Computed values

* intermetallic La27Ir17Ga in #1, (0 1 -1) surface plane: r²SCAN surface energy per unit area 0.77 J/m^2
* ZnIn2GeN4 in #121, (1 1 0) surface plane: HSE06, as a correction to r2SCAN+rVV10 (remark: from the mean of two faces 0.9 eV apart) ionization energy (HSE06) 6.18 eV, depth of the HSE06 conduction band edge below the vacuum level at the most stable surface 4.49 eV
* magnesium zirconium carbide MgZr3C2 in #194, (0001) surface plane: r²SCAN (remark: on the Zr side of (0001), nearest to Zr) energy barrier for dissociating gaseous N2 on the surface (r²SCAN) 0.01 eV
* calcium manganese carbide CaMnC in #134: r²SCAN mass per unit volume 3.39 g/cm3, signed distance to the hull of all other phases (positive above) 203 meV atom⁻¹, cohesive energy (E_coh) 4.26 eV per atom, DOS(EF) 0.37 per eV per atom
* schiavinatoite (NbBO4), (1 0 1) surface plane: the study of adsorption in HSE06 (starting from r2SCAN's structures) HSE06 adsorption energy of OH 2.35 eV
* lead zirconium fluoride PbZrF6 in #12: r²SCAN magnetization M 0.00 μ_B/atom
* ordered Mg0.25Cd0.75S in #215: HSE theoretical band gap 2.66 eV
* intermetallic Y3Au2Ga3 in #63: r²SCAN formation energy -0.86 eV per atom
* AlB2-type ScB2: r²SCAN formation energy -0.91 eV per atom; vs measured: formation enthalpy -307 kJ/mol (298 K, solute-solvent drop calorimetry)
* ordered Sr0.75Ca0.25SnO3 in #6: HSE theoretical band gap 3.74 eV
* Ag24RhP7Te32 in P1: r2SCAN+rVV10 magnetization M 0.00 μ_B/atom
* Sr3SiO in Pnma: r2SCAN+rVV10 elongation of the crystal's equilibrium form 1.014, flatness of the equilibrium crystal habit 1.04, surface area fraction of the dominant form on the equilibrium crystal shape 59 %, average surface energy γ_avg of the Wulff particle 0.80 J/m^2, formation energy at a particle size of 5 nm -1.362 eV per atom, Wulff shape sphericity Ψ 0.91
* perovskite EuTiO3 in #221: r2SCAN+rVV10 bulk modulus B 201 GPa; vs measured: bulk modulus 180.9 GPa (cubic perovskite, powder, 300 K, high-pressure x-ray diffraction)
* copper zirconium selenide Cu3ZrSe3 in #148: r2SCAN+rVV10 mass per unit volume 6.72 g/cm3, signed distance to the hull of all other phases (positive above) 185 meV atom⁻¹, cohesive energy (E_coh) 4.35 eV per atom
* Ti6CrCo5 in Cmmm: r²SCAN rigidity modulus 86 GPa, Young's modulus E 219 GPa
* Ba3O2 in I41md: r²SCAN formation energy -2.15 eV per atom
* zirconium fluoride Zr6F in #162, treated as non-magnetic: r²SCAN mass per unit volume 6.43 g/cm3, cohesive energy (E_coh) 5.62 eV per atom, DOS(EF) 0.597 per eV per atom
* Mn4Al3B2 in Cmmm, elements: metals: r²SCAN E_form of the lowest-energy stoichiometric antisite pair 1.34 eV
* intermetallic Fe8Ir in #148: r²SCAN theoretical band gap 0.00 eV
* trirutile-type Li2GeF6: derived from HSE06, and from the study of self-trapping (r2SCAN, with the carrier's self-interaction removed), with any spin-orbit correction theoretical band gap (including any spin-orbit correction) minus the self-trapped electron level depth 4.54 eV
* BeZnGe2As4 in I-4, (110) surface: r²SCAN surface energy per unit area 0.80 J/m^2
* V36C23Cl in Pmm2, no spin: r²SCAN theoretical band gap 0.00 eV
* aluminum iridium oxide AlIr2O6 in #136, species: O2: r²SCAN O2 release energy 0.95 eV per molecule, weight fraction released as O2 in the first step 1.6 %
* LaAg40Sb7S32 in #8: r2SCANh magnetization M 0.00 μ_B/atom
* Ba2Zn3As2O2 in #139: HSE theoretical minimum direct band gap 1.11 eV, mass per unit volume 6.24 g/cm3, signed distance to the hull of all other phases (positive above) 10 meV atom⁻¹
* 2H-YCuO2 in P63/mmc: HSE theoretical minimum direct band gap 4.06 eV
* bismuth ruthenium oxide Bi3RuO7 in #20: r²SCAN magnetization M 0.00 μ_B/atom
* calcium nickel antimonide CaNi3Sb2 in #12: r²SCAN (remark: the magnetic order is undecided) largest site-resolved magnetic moment 0.39 μB, magnetization 0.00 T, magnitude of the spin polarisation of the Fermi-level density of states 0.00 %, energy of the lowest non-ferromagnetic order relative to the ferromagnetic state -2 meV per magnetic atom
* Zr3P in P42/n: r²SCAN rigidity modulus 69 GPa, Young's modulus E 176 GPa
* intermetallic Na3Ba7Ir2 in #65: r²SCAN cell volume per atom 48.9 Å³ per atom
* V2WO6 in P42/mnm, (210) surface: r²SCAN surface energy per unit area 1.19 J/m^2
* PbSnTe2 in P4/mmm: the study of doping limits (r2SCAN+rVV10, against HSE06's band edges) EC − EF at the n-type doping limit 0.378 eV, p-type doping limit relative to the valence band maximum -0.83 eV